* Zr4C2SbS in P-6m2, neutral Zr vacancy (site 2 of 2), 32-atom cell, from the pure elements: PBEsol formation energy 4.5 eV
* K3Pt2O4 in Cmcm, neutral Pt vacancy (site 2 of 2), 36-atom cell, from the pure elements: BEEF-vdW (remark: doubtful: it includes the strain energy of another functional's geometry) formation energy 1.7 eV
* WTiMo2Se7S in P1, middle pair: r2SCAN+D3(BJ) (remark: doubtful: the reference from which the result counts may be unsound) interaction energy of the pair (negative for attraction) 0.067 eV
* KAgCdS₂ in P2/c, no. 13, neutral Ag-on-Cd antisite, 30-atom cell: HSE06 calculated widest gap near the Fermi level 1.873 eV, calculated gap between filled and empty levels 0.743 eV, net spin moment of the cell 1 μB, largest spin moment on one atom 0.204 μB [measured: undoped KAgCdS2 (alloy, P-3m1): band gap 1.92 eV (diffuse reflectance)]
* Ni₃GeSe₄(100) slab in I4̄2m, no. 121, 5.4 Å film: MACE-MPA-0 (machine-learned potential) surface energy 0.5 J/m2
* LaPtSn₂ in P2₁/m, no. 11: r2SCAN+SOC density of states within about 0.4 eV of the Fermi level 0.355 states/eV per atom
* PdAuIn₄ in P4/mmm, no. 123, neutral Au-on-Pd antisite, 24-atom cell, from the pure elements: HSE06 (remark: doubtful: it includes the strain energy of another functional's geometry) formation energy 0.9 eV
* ScRhPtIn in I-4m2, (100) surface, 12.8 Å film: optB88-vdW (remark: doubtful: it includes the strain energy of another functional's geometry) surface energy 1.6 J/m2
* Sr₂Ir₃Rh in R3̄m, no. 166, Na on the Sr site, 1 in 8: LDA (remark: doubtful: it includes the strain energy of another functional's geometry) substitution energy 1.6 eV
* La₃RhNi₂Sn₃(101̄0) slab in P6̄2m, no. 189, 12.8 Å film: HSE06 density of states within about 0.2 eV of the Fermi level 0.356 states/eV per atom
* TiCoSi in P31m, no. 157, Rh on the Si site (next to 6 Co and 3 Ti), 1 in 9: r²SCAN density of states within about 0.4 eV of the Fermi level 0.659 states/eV per atom
* Ba₄SiBr₄ in P1̄, no. 2: HSE06 calculated band gap 1.0 eV